Compound, Symmetry, Case, Functional, Calculated electronic band gap [eV], experiment
orthorhombic ordered VGe0.5Si1.5, #38, at the lattice parameters of W2GeSi3, HISS, 0.00, -
villiaumite (sodium fluoride), -, under biaxial strain of -1.5% in the (111) plane, HSE06, 8.73, unstrained NaF (Fm-3m): band gap = 11.5 eV
rhombohedral Ta2BaAs2O11, #166, -, evGW@r2SCAN, 5.67, -
tetragonal CdSiN2, #122, -, GW (G0W0 from r2SCAN), 3.19, -
hexagonal AlTi2N, #194, shear strain of +2.25% between the [0001] and [11-20] directions, PBEsol+DMFT, 0.00, "unstrained AlTi2N (MAX phase, P63/mmc): band gap = 0 eV (a metal, no gap)"
orthorhombic InYSe3, #62, -, DD-r2SCANH, 1.90, -
rhombohedral ScAuS2, #166, -, HSE06, 2.14, -
Zr3Sc3Ru2Pd4, I4/mmm, +0.8% biaxial strain in the (110) plane, r2SCAN, 0.00, -
rhombohedral ordered Rb0.8Li0.2H, #166, -, evGW@r2SCAN, 6.00, -
tetragonal GaIrMg, #107, "+2% equibiaxial strain in (001), other strain components zero", HSE06, 0.00, -
calcium ferrite-type strontium indium oxide, -, +2.4% uniaxial deformation along [001], HSE06, 3.46, "unstrained SrIn2O4 (tunnel structure, Pnma): band gap = 3.6 eV"
rhombohedral Ga3In4P7, #160, -, GW (G0W0 from r2SCAN), 1.60, -
trigonal ordered In0.5Ga0.5O, #156, -, HSE06+D3(BJ), 0.84, -
cubic SnZrBa2O6, #225, at a pressure of 2 GPa, optB88-vdW, 4.04, "BaZr0.5Sn0.5O3 (alloy, Pm-3m) at ambient pressure: band gap = 4.2 eV (UV-vis diffuse reflectance at room temperature)"
trigonal ordered AlAs0.5Sb0.5, #156, -, HSE06, 0.92, -
rhombohedral Cd6HgSeTe6, #160, -, r2SCAN0, 1.49, -
trigonal potassium hexafluoropalladate(IV), #164, -, HSE06, 4.56, -
H2P2ZrO6, P-3m1, -, DSH, 8.49, -
cubic MgBa2SeO6, #225, -, HSE06, 2.89, -
Rb2LaScS4, P-3m1, -, HSE06, 3.06, -
triclinic SnCu2BaS3Se, #1, -, PBEsol+D3(BJ), 1.06, SnCu2BaS3Se (P31): band gap = 1.8 eV
trigonal SnPb5S5Te, #156, "-3% equibiaxial strain in (11-20), other strain components zero", LAK, 0.00, -
triclinic MgCdGe2BiAs3, #1, -, HSE06, 0.48, -
tetragonal lead metatantalate, #123, -, HSE06, 3.42, -